* TiSiC₂ (R3m): WC volume 12 Å³/atom
* Ti₄N₃O (Cmmm): r2SCAN+SOC volume 10 Å³/atom
* Zr₂SiAsTe₂ (P-4m2), +0.75% equibiaxial strain in (001): r2SCAN+D3(BJ) volume 23 Å³/atom
* ordered Mg₀.₅Zn₀.₅O (R-3m), +1.6% axial strain in the [0001] direction: r2SCAN volume 10 Å³/atom
* GeSi8C (R3m), +0.5% biaxial strain in the (10-10) plane: HSE06 volume 18 Å³/atom
* Cd₂Mg₂STe₃ (Cm), at p = 1 GPa: r2SCAN volume 31 Å³/atom
* TlNaTe₂ (R-3m): PET-OMat-S (machine-learned potential) volume 33 Å³/atom
* Sn₂Mg₂P₃As (C2), +2.25% equibiaxial strain in (001): PET-MAD-S 1.6 (machine-learned potential) volume 26 Å³/atom
* beta-calcium nitride: LDA volume 17 Å³/atom
* magnesium germanium nitride (P6₃/mmc): PBEsol volume 14 Å³/atom
* HfGa2 (P6/mmm): HSE06 volume 17 Å³/atom [lab value: HfGa2 (I41/amd): volume = 17.36 Å³/atom (diffraction)]
* CaGaPO (P3m1): r2SCAN volume 18 Å³/atom